First-principles data

TiSn2S3Se3 (P3m1) ([1-100] axis strained uniaxially by -1.6%) was studied in PBE+D3(BJ), where its unit-cell parameter a equals 3.621 angstrom, its c equals 17.64 angstrom, its density equals 5.077 g cm⁻³ and its strain averaged over the two transverse directions equals 0.425 %.
Within DFT (PBE), Ba2SrHf3O9 (Cmmm) (remark: doubtful) is found to have a directional harmonic mean hole mass ⟨1/mh*⟩⁻¹ of 1.205 m0.
AlB3N4 (Imm2) (P = 1 GPa) was studied in GFN1-xTB (tight binding) (remark: doubtful: it relaxed to a cell whose proportions differ from the given one's by over 8%), where its directional harmonic mean hole mass ⟨1/mh*⟩⁻¹ equals 1.343 m0.
CdI2-type SnSe2 ((0001) plane strained biaxially by +3%) was studied in r2SCAN+rVV10, where its calculated bandgap equals 0.62 eV. In experiments on unstrained SnSe2 (1T layered hexagonal (trigonal), P-3m1), the band gap is 1.0 eV (optical absorption).
SiWO5 (Pm) was studied in GW (G₀W₀@PBE), where its calculated minimum direct energy gap equals 4.380 eV.
CaPbZr2O6 (Pmm2) was studied in r2SCAN meta-GGA, where its unit-cell parameter a equals 4.068 angstrom, its b equals 8.186 angstrom, its c equals 4.322 angstrom, its density equals 6.065 g cm⁻³ and its average nearest-neighbor distance equals 2.109 angstrom.
Within MS2, YC2 (I4/mmm) is found to have an electronic DOS in a window of about ±0.2 eV centered on the Fermi energy of 0.400 states/eV per atom and a mean carrier speed at the Fermi energy of 6.032 10⁵ m/s.
Within DFT (PBEsol), MoGa4 (Immm) (P = 2 GPa) is found to have a unit-cell parameter a of 3.821 angstrom, a b of 5.880 angstrom, a c of 7.372 angstrom, a density of 7.516 g cm⁻³, an average nearest-neighbor distance of 2.429 angstrom and a shortest bond length from Mo to its first coordination sphere of 2.801 angstrom.
RbAgGeF6 (P3m1) (on the lattice of RbKGeF6) was studied in HSE06@PBE, where its calculated bandgap equals 5.04 eV.
Within PET-OMat-S (machine-learned potential), HfFe6Si6 (P6/mmm) (remark: not the ground state) is found to have a bulk elastic modulus of 179 GPa.
Within GFN1-xTB (tight binding), rhombohedral WS2 (remark: doubtful: it relaxed to a cell whose proportions differ from the given one's by over 8%) is found to have a bulk elastic modulus of 62 GPa. Measurements on WS2 (P63/mmc) find a bulk modulus of 61 GPa.
Within MACE-MPA-0 (machine-learned potential), MgAl (Imma) is found to have an atomic volume of 19.4 Å³/atom.
TaNbSe2Te2 (P3m1) was studied in PBE+D3(BJ), where its electronic DOS in a window of about ±0.2 eV centered on the Fermi energy equals 0.930 states/eV per atom.
tetragonal perovskite PbTiO3 ((001) plane strained biaxially by +1.6%) was studied in DFT (PBEsol), where its atomic volume equals 12.5 Å³/atom. Experimentally, unstrained PbTiO3 (P4mm) has a volume of 12.67 Å³/atom (158 K, diffraction).
Within r2SCAN+D4, AgBaLaTeO6 (F-43m) is found to have a ΔHf of -2.12 eV atom⁻¹.
Within PET-MAD-S 1.6 (machine-learned potential), rock-salt LiCl is found to have a ΔHf of -2.08 eV atom⁻¹. Experimentally, it has a formation enthalpy of -408.6 kJ/mol (298 K).
Within LAK, Li4SrSe2I2 (P4/mmm) (remark: doubtful: it includes the strain energy of another functional's geometry) is found to have a ΔHf of -1.54 eV atom⁻¹.
Within DFT (PBEsol), HfSnSi2O8 (Immm) is found to have an electron band mass of 0.34 m0.
ScInN2 (R-3m) was studied in DFT (PBE), where its static relative permittivity equals 47.5.
Hf4ZrS2Se8 (P-3m1) was studied in PBE+D3(BJ), where its atomic volume equals 23.7 Å³/atom.
A freestanding sheet of VAsBr was studied in DFT (PBE), where its electronic DOS in a window of about ±0.2 eV centered on the Fermi energy equals 0.981 states/eV per atom, its spin polarization P close to the Fermi level equals 99.38 % and its maximum site-projected spin moment equals 1.007 μ_B.
Within DFT (PBEsol), Na2LaNdO4 (I-4m2) (remark: doubtful: the run may have ended in a false, metastable or unconverged electronic or spin state) is found to have a ΔHf of -2.69 eV atom⁻¹.
Within DFT (PBEsol), In2O3 (C2/m) ((100) in-plane biaxial strain of +2%, no out-of-plane cell relaxation) (remark: doubtful) is found to have a directional harmonic mean hole mass ⟨1/mh*⟩⁻¹ of 2.385 m0.
AgCuNiBi (F-43m) (keeping the AgCuNiSn lattice) was studied in DFT (PBEsol), where its electronic DOS in a window of about ±0.2 eV centered on the Fermi energy equals 0.334 states/eV per atom, its mean carrier speed at the Fermi energy equals 6.722 10⁵ m/s and its maximum site-projected spin moment equals 0.000 μ_B.